{"compound": "NaAuC2N2", "space_group": "R-3", "system": "-1% biaxial strain in the (0001) plane", "method": "HSE06@PBE", "computed smallest direct gap [eV]": 1.928}
{"compound": "Al₂GeSiO₇", "space_group": "Cm, #8", "method": "r2SCAN+D3(BJ)-ATM", "computed smallest direct gap [eV]": 4.551}
{"compound": "SrTiO₃", "space_group": "P4mm, #99", "method": "DFT-HSE06", "computed smallest direct gap [eV]": 3.703, "experiment": "SrTiO3 (perovskite, Pm-3m): smallest direct gap 3.75 eV (ellipsometry)"}
{"compound": "Sc3InN4", "space_group": "R-3m", "method": "DFT-PBEsol", "computed smallest direct gap [eV]": 1.577}
{"compound": "LaLuO3", "space_group": "P3m1", "system": "at 8 GPa", "method": "PBE0@PBE", "computed smallest direct gap [eV]": 7.228, "experiment": "LaLuO3 (perovskite, Pnma) at ambient pressure: optical gap 5.6 eV"}
{"compound": "Zn₂AsBr", "space_group": "P2, #3", "system": "under biaxial strain of +1.6% in the (001) plane", "method": "HSE06@PBE", "computed smallest direct gap [eV]": 1.160}
{"compound": "ordered Al₀.₇₅In₀.₂₅N", "space_group": "Cm, #8", "system": "+1.5% [010] uniaxial strain", "method": "GW (G0W0@PBEsol)", "computed smallest direct gap [eV]": 3.627}
{"compound": "ordered Sn₀.₅Si₀.₅O₂", "space_group": "Cmmm, #65", "system": "under biaxial strain of +1.6% in the (001) plane", "method": "r2SCAN+D3(BJ)", "computed smallest direct gap [eV]": 2.804}
{"compound": "Pb2HfTiO6", "space_group": "Fm-3m", "system": "-1.5% biaxial strain in the (001) plane", "method": "DFT (LDA)", "computed smallest direct gap [eV]": 2.323}
{"compound": "t-HfO₂", "system": "under biaxial strain of -3% in the (001) plane", "method": "GW (G0W0@PBE)", "computed smallest direct gap [eV]": 6.416, "experiment": "unstrained HfO2 (phase not stated): smallest direct gap 5.9 eV"}
{"compound": "WZ GaAs", "system": "lattice parameters set to AlAs values", "method": "WC", "computed smallest direct gap [eV]": 0.357, "experiment": "unstrained GaAs (zincblende, F-43m): band gap 1.4 eV"}
{"compound": "Rb2ZrWCl6", "space_group": "P-3m1", "method": "DFT-r2SCAN", "computed smallest direct gap [eV]": 0.513}